Comparing methods with experiment: volume

Gd3Zn11 (Immm)
- calculated, r²SCAN: 17.7 Å³/atom
- calculated, GGA-PBE: 18.3 Å³/atom
- measured: 18.25 Å³/atom (diffraction)

Ag3PS4 (Pmn21)
- calculated, PET-OMat-S+D3(BJ) (machine-learned potential): 20.59 Å³/atom
- calculated, HSE: 21.99 Å³/atom
- calculated, GGA-PBEsol: 20.62 Å³/atom
- measured: 21.32 Å³/atom (diffraction)

C5H13O3P (P21/c)
- calculated, HSE06+D3: 8.851 Å³/atom
- calculated, SevenNet-0+D3(BJ) (machine-learned potential): 9.04 Å³/atom
- calculated, rVV10: 8.833 Å³/atom
- measured: 8.98 Å³/atom (100 K, diffraction)

V6O13 (C2/m)
- calculated, GGA-PBE: 11.64 Å³/atom
- calculated, PBE0: 11.37 Å³/atom
- calculated, r²SCAN: 11.36 Å³/atom
- measured: 11.49 Å³/atom (diffraction)

Li2AgIn (F-43m)
- calculated, r²SCAN: 17.51 Å³/atom
- calculated, GGA-PBEsol: 17.03 Å³/atom
- calculated, GGA-PBE: 17.95 Å³/atom
- measured: 17.74 Å³/atom (diffraction)

C4N2S2BrCl (Pnma)
- calculated, r2SCAN+rVV10: 18.04 Å³/atom
- measured: 18.59 Å³/atom (100 K, diffraction)

Eu2In (Pnma)
- calculated, GGA-PBE: 33.71 Å³/atom
- calculated, r²SCAN: 33.81 Å³/atom
- measured: 35.63 Å³/atom (diffraction)

PdP2O6 (Pmna)
- calculated, GGA-PBE: 14.52 Å³/atom
- calculated, GGA-PBEsol: 13.74 Å³/atom
- calculated, r²SCAN: 13.59 Å³/atom
- measured: 13.41 Å³/atom (diffraction)